Simulation summary

rock-salt zirconium(III) nitride [No. 225], +2.4% biaxial strain in (001), no Poisson relaxation by PET-MAD-S 1.6 (machine-learned potential) => frequency of the lowest Γ-point optical mode (negative values denote imaginary frequencies) 413.9 1/cm
HfTi3O8 [No. 12], (100) biaxial strain, ε = +1% by PET-OMAD-S (machine-learned potential) => atomic volume 10.9 A^3/atom
MoSSe [No. 164], P-3m1-ordered, unlike-pair fraction 25% by LAK (remark: doubtful: it includes the strain energy of another functional's geometry) => energy difference ΔE with respect to the P-6m2 arrangement having 30% dissimilar-atom pairs -2.498 meV per atom
MoReTe4 [No. 187] by rVV10 => density of states at the Fermi level 0.654 states/eV per atom, spin polarization around the Fermi energy 31.47 %, highest spin magnetic moment among all atomic sites 0.399 Bohr magnetons
Ag3AsSe3 [No. 161] by SCAN => m_h* (harmonic average over directions) 0.469 m0
Ir5Sn7 [No. 107], (001) biaxial strain, ε = -4.5% by WC => mean density of states in a window of roughly ±0.4 eV centred on E_F 0.316 states/eV per atom
InPS4 [No. 82] by PBE0@PBE => calculated direct gap E_g,dir 4.361 eV [experiment: band gap = 3.44 eV]
Ca2Mg4SbBi3 [No. 8], in the unit cell of Ca2Mg4AsBi3 by HSE06@PBE => calculated band gap 1.32 eV
KCuTiN2 [No. 115], (001) biaxial strain, ε = +1% by DFT-PBEsol => electron band mass 0.45 m0
SiGe [No. 119] by DFT (LDA) => mean density of states in a window of roughly ±0.2 eV centred on E_F 0.360 states/eV per atom, avg. Fermi velocity v_F 13.23 10⁵ m/s
Sn3Ge4Si3 [No. 160], sheared by +1.8% between the [1-100] and [0001] axes by DFT-PBE => energy difference ΔE with respect to the unstrained lattice 0.906 meV per atom, stress in shear 0.604 GPa
MnPtSb [No. 216] by revPBE => mean density of states in a window of roughly ±0.2 eV centred on E_F 0.342 states/eV per atom, avg. Fermi velocity v_F 6.771 10⁵ m/s, spin polarization around the Fermi energy 48.98 %, highest spin magnetic moment among all atomic sites 3.979 Bohr magnetons [experiment: ordered moment = 4.02 μB (for Mn, XMCD sum rules)]
SrAl2TiO6 [No. 123], in the unit cell of SrAl2HfO6 by DFT-PBE => m_h* (harmonic average over directions) 0.633 m0
Si3CO8 [No. 65] by DFT-r2SCAN (remark: doubtful: it includes the strain energy of another functional's geometry) => formation enthalpy -1.93 eV per atom
Na2ZnMnF7 [No. 74] by PBE+U => magnetic moment per atom 0.36 μB/atom
Zn2SeTe [P3m1] by PBEsol+U => elastic stiffness constant C13 31.79 GPa, elastic stiffness constant C33 111.5 GPa, elastic stiffness constant C44 21.13 GPa, VRH Poisson's ratio 0.301, longitudinal sound speed in the polycrystalline material 3.970 km s⁻¹, v_t (polycrystal) 2.117 km s⁻¹